DFT results

We ran GFN1-xTB (tight binding) on Ti3SiO8 in C2/m (+0.8% biaxial strain in the (001) plane) and found that its volume per atom is 9 Å³ per atom.
In experiments on PbTiO3 (P4mm), the volume is 12.63 Å³/atom (diffraction). We ran PET-OMAD-S (machine-learned potential) on tetragonal lead titanate in P4mm (remark: doubtful: it relaxed to a cell whose proportions differ from the given one's by over 8%) and found that its volume per atom is 13 Å³ per atom.
In experiments on unstrained CrSb (P63/mmc), the volume is 19.88 Å³/atom (diffraction). We ran PET-OMat-S (machine-learned potential) on NiAs-type chromium antimonide (+2.4% biaxial strain in the (10-10) plane) and found that its volume per atom is 21 Å³ per atom.
When the titanium indium oxide Ti3InO6 in R3 is calculated with DFT (PBEsol), the volume per atom is 11 Å³ per atom.